We ran PBEsol on C₃GeSi₃Sn₅ [Cm] (remark: doubtful: it relaxed to a cell whose proportions differ from the given one's by over 8%) and found that its formation energy is 0.6 eV per atom.
When C₂GeSn₅ [R3m] is calculated with PET-MAD-S 1.6 (machine-learned potential), the formation energy is 0.6 eV per atom.
We ran HSE06+D3(BJ) on AlIn₃Se₈ [Cm] and found that its calculated energy band gap is 1.1 eV.
We ran PBEsol on rock salt CZr and found that its B_0 is 237 GPa. Experimentally, it has a bulk modulus of 206 GPa (298 K).
When α-ThSi2-type Ge₂La (+1.5% uniaxial strain along [001]) is calculated with r2SCAN, the lattice constant a is 4.281 Å, the lattice constant c is 15.87 Å, the theoretical density is 6.492 g/cm^3, the average nearest-neighbor distance is 2.794 Å, the distance from germanium to the closest atom in its first coordination shell is 2.545 Å and the largest Ge–ligand distance in the first coordination shell is 2.589 Å. In experiments on unstrained Ge2La (α-ThSi2 type, I41/amd), a = 4.321, c = 14.209 Å and the density is 7.059 g/cm³ (pycnometric).
When Ag₃AlGaSr [P6₃/mmc] is calculated with SCAN+rVV10, the mixing energy relative to SrAg₃Ga₂ and SrAg₃Al₂ in the P6/mmm structure is 3.511 meV atom⁻¹.
When AsS₂Sc₃ [P3̄m1] is calculated with LDA, the formation energy is -1.9 eV per atom.
We ran vdW-DF-cx on GaH₄Na [F4̄3m] and found that its electron effective mass m* is 0.45 mₑ.
When AuSr₂ [I4/mcm] is calculated with PBEsol, the wavenumber of the lowest-lying optical phonon at the Brillouin zone centre (negative if imaginary) is 20.49 1/cm, the phonon-induced electrical resistivity parallel to the basal plane at 300 K is 37.30 μΩ cm, the phonon-limited electrical resistivity ρ_c at 300 K is 33.94 μΩ cm, the EPC constant λ is 0.342 and the electronic mean free path at T = 300 K is 6.025 nm.
When GeNiPd [P4/nmm] is calculated with BEEF-vdW, the calculated energy band gap is 0.0 eV.
When Mg2AsP7 [P1] (+2% biaxial strain in the (001) plane) is calculated with TASK, the calculated lowest direct bandgap is 1.219 eV.
When Ba₂Bi₂O₂Te₃ [C2/m] is calculated with MS0 (remark: doubtful: it includes the strain energy of another functional's geometry), the formation energy is -1.5 eV per atom.
We ran MACE-MPA-0 (machine-learned potential) on O₈P₂SrZr [C2/m] and found that its mean atomic volume is 15 Å^3/atom.
When GeMg₂O₄ [Cmc2₁] is calculated with LDA (remark: doubtful: it includes the strain energy of another functional's geometry), the formation energy is -2.7 eV per atom.
When N₂S₂SeY₄ [C2/m] is calculated with PBEsol, the electron effective mass m* is 1.01 mₑ.
We ran HSE06+BSE on RbBrF2 [P63/mmc] (-1% biaxial strain in the (0001) plane) and found that its ground-state direct-exciton binding energy is 3.631 eV and its lowest optically allowed excitonic transition energy is 3.293 eV.
When 3R-MoSe₂ (+1.5% uniaxial strain along [11-20], other dimensions held) is calculated with r2SCAN+D3(BJ) (remark: without LO-TO splitting), the highest-frequency Γ mode without LO–TO splitting is 351 1/cm. As measured, MoSe2 (2H, P63/mmc) has a highest zone-centre phonon of 353 cm⁻¹ (few layers, film, 2 layers, 300 K, confocal Raman).
When MoO₆W [P1̄] is calculated with r2SCAN, the hole effective mass (harmonic mean over directions) is 3.348 mₑ, the isotropic shear modulus μ (Hill approximation) is 41.80 GPa, the E_VRH is 94.55 GPa, the maximum phonon frequency at Γ (simulation cell) is 1047 1/cm, the mixing energy relative to WO₃ and MoO₃ in the P21/c structure is 5.905 meV atom⁻¹ and the Hill-averaged Poisson ratio is 0.131.
We ran HSE06 on In2Ga2AsBi3 [Pmm2] and found that its mean atomic volume is 33 Å^3/atom.
When Nb₄Ta₃ [I4/mmm] (+1.5% biaxial strain in the (110) plane) is calculated with HSE06, the mean atomic volume is 18 Å^3/atom.
We ran HSE06 on AlMoRh₂ [P4/mmm] and found that its calculated energy band gap is 0.0 eV.
When AuPd₂Zn₃ [P4/mmm] (at 5 GPa) is calculated with HISS (remark: without LO-TO splitting), the highest-frequency Γ mode without LO–TO splitting is 214 1/cm.
When Mg₃N₂ [R3̄c] (-1% uniaxial strain along [0001]) is calculated with PET-MAD-S 1.6+D3(BJ) (machine-learned potential), the average lattice thermal conductivity at 300 K is 16.04 W/(m·K), the basal-plane (⊥ c) lattice thermal conductivity at T = 300 K is 15.36 W/(m·K), the c-axis κ_lat at 300 K is 17.41 W/(m·K) and the average κ_L at 300 K (isotopically pure) is 16.70 W/(m·K).
When Ca₂O₈Pb₃ [C2/m] is calculated with r2SCAN (remark: without LO-TO splitting), the highest-frequency Γ mode without LO–TO splitting is 555 1/cm.